Within PBEsol, ordered Ge$_{1.5}$Si$_{1.5}$N$_{4}$ (space group Pm, #6) (+1.6% (010) biaxial strain) is found to have a volume of 11.7 Å³/atom.

ordered Zr$_{0.5}$Ti$_{0.5}$O$_{2}$ (space group Cm, #8) (+1.6% [010] uniaxial strain) was studied in rigid-ion Morse (force field), where its volume equals 13.8 Å³/atom.

SnCd$_{3}$Se$_{2}$Te$_{2}$ (space group P4mm, #99) was studied in rev-vdW-DF2 (remark: doubtful), where its volume equals 26.4 Å³/atom.

Within PBE, GaAlN2 (space group P3m1) is found to have a volume of 11.2 Å³/atom.

the hafnium niobium molybdenum nitride Hf$_{3}$Nb$_{2}$Mo$_{3}$N$_{8}$ (space group Pm, #6) (+1.5% [100] uniaxial strain) was studied in PBEsol, where its volume equals 10.8 Å³/atom.

ZrSe2 (space group P42/nmc) was studied in LDA, where its volume equals 22.8 Å³/atom.

Within GFN1-xTB (tight binding), Si$_{2}$GeC (space group P6$_{3}$mc, #186) (+3% (0001) biaxial strain) is found to have a volume of 17.4 Å³/atom.

PbSrTiSnO$_{6}$ (space group P4/mmm, #123) was studied in vdW-DF-C09, where its volume equals 12.9 Å³/atom.

fcc iron (space group Fm$\bar{3}$m, #225) was studied in PBEsol (remark: not the ground state; doubtful), where its volume equals 9.9 Å³/atom. Experimentally, it has a volume of 11.89 Å³/atom (diffraction).

silicon diselenide (space group I$\bar{4}$2d, #122) was studied in LDA, where its volume equals 24.3 Å³/atom. Experiment gives SiSe2 (Ibam) a volume of 28.28 Å³/atom (diffraction).

Within r2SCAN, GaAl2N3 (space group P3m1) is found to have a volume of 10.7 Å³/atom.

Within SevenNet-0 (machine-learned potential), antiperovskite MgCNi$_{3}$ (at 6 GPa) is found to have a volume of 10.7 Å³/atom.

Within revTPSS, the tantalum niobium titanium nitride TaNbTiN$_{3}$ (space group P$\bar{6}$m2, #187) (-1% [11$\bar{2}$0] uniaxial strain) is found to have a volume of 10.3 Å³/atom.

carobbiite (potassium fluoride) was studied in optB86b-vdW, where its volume equals 18.9 Å³/atom. In experiments on it, the volume is 19.11 Å³/atom (diffraction).

SnCr3O7 (space group P21/m) was studied in PBE+U, where its volume equals 11.5 Å³/atom.

MoOS (space group P4/nmm, #129) was studied in PBE, where its volume equals 15.5 Å³/atom.

the niobium tungsten selenide NbW$_{3}$Se$_{8}$ (space group Pmm2, #25) (-3% (010) biaxial strain) was studied in GFN1-xTB (tight binding), where its volume equals 17.6 Å³/atom.

ordered Mg$_{0.5}$Zn$_{0.5}$O (space group I4$_{1}$/amd, #141) (+0.5% [100] uniaxial strain) was studied in PET-OMAD-S (machine-learned potential), where its volume equals 9.6 Å³/atom.

Within LDA, gold is found to have a volume of 16.6 Å³/atom. Experimentally, it has a volume of 16.96 Å³/atom (diffraction).

ordered Na$_{0.5}$K$_{0.5}$TaO$_{3}$ (space group R3, #146) (at 2 GPa) was studied in PBEsol, where its volume equals 12.3 Å³/atom.

Within SCAN, rock-salt lead(II) selenide (space group Fm$\bar{3}$m, #225) is found to have a volume of 29.1 Å³/atom. In the lab, PbSe (Fm-3m) shows a volume of 28.71 Å³/atom (diffraction).

Within r2SCAN, α-silicon nitride (-1% [1$\bar{1}$00] uniaxial strain) is found to have a volume of 10.4 Å³/atom. Experiment gives unstrained Si3N4 (P31c) a volume of 10.49 Å³/atom (diffraction).

LiF (space group Pm-3m) (at 6 GPa) was studied in SevenNet-l3i5 (machine-learned potential), where its volume equals 7.7 Å³/atom. When LiF (Fm-3m) at ambient pressure is measured, the volume is 8.17 Å³/atom (diffraction).

Within LDA, Na3Hg (space group Fm-3m) (at 1.5 GPa) is found to have a volume of 22.7 Å³/atom.